First-principles data

* PtPdNi<sub>2</sub>Ge<sub>4</sub> in Pm, ε<sub>biax</sub> = +1% in the (001) plane: PBEsol DOS near E<sub>F</sub> (about ±0.2 eV) 0.277 states/eV per atom, E<sub>strained</sub> − E<sub>unstrained</sub> 1.862 meV/atom, average in-plane stress (tensile positive) 2.139 GPa
* PtAg in P6<sub>3</sub>/mmc, in the unit cell of CoAg: PBEsol (remark: doubtful) DOS near E<sub>F</sub> (about ±0.2 eV) 0.344 states/eV per atom
* Ti<sub>4</sub>InAlC<sub>2</sub> in P-6m2: PBEsol DOS near E<sub>F</sub> (about ±0.2 eV) 0.317 states/eV per atom
* YHfFe<sub>4</sub> in F-43m, without spin polarization: r2SCAN DOS near E<sub>F</sub> (about ±0.2 eV) 1.458 states/eV per atom
* copper gallium sulfide (CuGaS<sub>2</sub>) in P3m1, +2% biaxial strain in (10-10), no Poisson relaxation: PBE (remark: doubtful: the average over energy may be far from the value at the Fermi level itself, and can even change the other way) DOS near E<sub>F</sub> (about ±0.2 eV) 0.160 states/eV per atom
* CuCd<sub>2</sub>ZnO<sub>4</sub> in P3m1: PW91 DOS near E<sub>F</sub> (about ±0.2 eV) 0.473 states/eV per atom
* Cs<sub>2</sub>NaCoF<sub>6</sub> in Fm-3m, uniaxial [111] strain of -1.5%: r2SCAN (remark: doubtful: the average over energy may be far from the value at the Fermi level itself, and can even change the other way) DOS near E<sub>F</sub> (about ±0.2 eV) 0.760 states/eV per atom
* TaMnB<sub>2</sub> in Amm2: PBEsol DOS near E<sub>F</sub> (about ±0.2 eV) 0.535 states/eV per atom, mean carrier speed at the Fermi energy 3.068 10⁵ m/s, spin polarization near the Fermi level 34.70 %, maximum local spin moment 1.684 μB
* tantalum ditelluride (TaTe<sub>2</sub>), sheet: PBE DOS near E<sub>F</sub> (about ±0.2 eV) 1.008 states/eV per atom
* epsilon-ditungsten carbide: LDA (VWN) DOS near E<sub>F</sub> (about ±0.2 eV) 0.577 states/eV per atom
* NbMoAs<sub>2</sub> in Pmm2: PBEsol DOS near E<sub>F</sub> (about ±0.2 eV) 0.427 states/eV per atom, mean carrier speed at the Fermi energy 4.026 10⁵ m/s
* Ti<sub>3</sub>Co<sub>2</sub>NiSi<sub>3</sub> in Amm2, uniaxial [100] strain of -1.5%: PBE DOS near E<sub>F</sub> (about ±0.2 eV) 0.778 states/eV per atom
* Ta4AlSiC2 in Pm, at 20 GPa: PBEsol DOS near E<sub>F</sub> (about ±0.2 eV) 0.333 states/eV per atom
* C49 titanium disilicide in Cmcm, under uniaxial strain of +2% in the [010] direction, other dimensions fixed: LDA DOS near E<sub>F</sub> (about ±0.2 eV) 0.271 states/eV per atom
* auricupride (Cu<sub>3</sub>Au): PBEsol DOS near E<sub>F</sub> (about ±0.2 eV) 0.255 states/eV per atom
* VTa<sub>2</sub>NbC<sub>4</sub> in Pmm2, under uniaxial strain of -2.25% in the [100] direction, other dimensions fixed: r2SCAN (remark: doubtful: the average over energy may be far from the value at the Fermi level itself, and can even change the other way) DOS near E<sub>F</sub> (about ±0.2 eV) 0.388 states/eV per atom
* Hf<sub>2</sub>AgCd in P4mm, ε<sub>biax</sub> = +1.5% in the (001) plane: PW91 DOS near E<sub>F</sub> (about ±0.2 eV) 0.336 states/eV per atom, mean carrier speed at the Fermi energy 5.344 10⁵ m/s, E<sub>strained</sub> − E<sub>unstrained</sub> 2.756 meV/atom, average in-plane stress (tensile positive) 1.328 GPa
* Sc3Al in P63/mmc: PBEsol DOS near E<sub>F</sub> (about ±0.2 eV) 1.563 states/eV per atom
* lanthanum dibromide (LaBr<sub>2</sub>), sheet: r²SCAN+D3(BJ) DOS near E<sub>F</sub> (about ±0.2 eV) 1.495 states/eV per atom
* V<sub>3</sub>CN<sub>2</sub> in R32: LDA (VWN) DOS near E<sub>F</sub> (about ±0.2 eV) 0.624 states/eV per atom
* Pd3Zn in R-3m: MS2 DOS near E<sub>F</sub> (about ±0.2 eV) 0.782 states/eV per atom, mean carrier speed at the Fermi energy 4.056 10⁵ m/s
* RhCo in P-6m2, +2% biaxial strain in (0001), no Poisson relaxation: LDA DOS near E<sub>F</sub> (about ±0.2 eV) 1.575 states/eV per atom, mean carrier speed at the Fermi energy 2.845 10⁵ m/s, spin polarization near the Fermi level 16.53 %, maximum local spin moment 1.602 μB, E<sub>strained</sub> − E<sub>unstrained</sub> 17.53 meV/atom, average in-plane stress (tensile positive) 11.44 GPa
* CeLaZn4 in Imm2, +1.5% biaxial strain in the (001) plane: PBEsol (remark: doubtful) DOS near E<sub>F</sub> (about ±0.2 eV) 1.547 states/eV per atom, spin polarization near the Fermi level 36.30 %
* GeBiGaTe<sub>4</sub>, sheet: PBEsol DOS near E<sub>F</sub> (about ±0.2 eV) 0.379 states/eV per atom
* LaScAlN3 in P3m1, on the lattice of YScAlN3: WC DOS near E<sub>F</sub> (about ±0.2 eV) 0.081 states/eV per atom
* VSn2S6, sheet, +2% biaxial strain in its plane: PBEsol (remark: doubtful) DOS near E<sub>F</sub> (about ±0.2 eV) 0.396 states/eV per atom
* Pd<sub>3</sub>Sn in P-6m2, ε<sub>biax</sub> = -1.2% in the (0001) plane: PBE DOS near E<sub>F</sub> (about ±0.2 eV) 0.810 states/eV per atom, mean carrier speed at the Fermi energy 3.368 10⁵ m/s, E<sub>strained</sub> − E<sub>unstrained</sub> 1.773 meV/atom, average in-plane stress (tensile positive) -1.096 GPa
* TaNb<sub>2</sub>VN<sub>4</sub> in R3m, 4.5 GPa: PBEsol DOS near E<sub>F</sub> (about ±0.2 eV) 0.589 states/eV per atom
* BaSrHgP<sub>2</sub> in P3m1: LDA DOS near E<sub>F</sub> (about ±0.2 eV) 0.107 states/eV per atom
* SiSn in Fm-3m: r2SCAN DOS near E<sub>F</sub> (about ±0.2 eV) 0.512 states/eV per atom, mean carrier speed at the Fermi energy 12.93 10⁵ m/s
* TiLaO<sub>3</sub> in R-3: PBE DOS near E<sub>F</sub> (about ±0.2 eV) 0.418 states/eV per atom, spin polarization near the Fermi level 97.59 %, maximum local spin moment 0.600 μB; vs experiment: TiLaO3 (orthorhombically distorted perovskite, Pnma): ordered moment = 0.46 μB (for Ti, neutron scattering)
* TiGe in P6<sub>3</sub>/mmc: PBE DOS near E<sub>F</sub> (about ±0.2 eV) 0.293 states/eV per atom, mean carrier speed at the Fermi energy 3.001 10⁵ m/s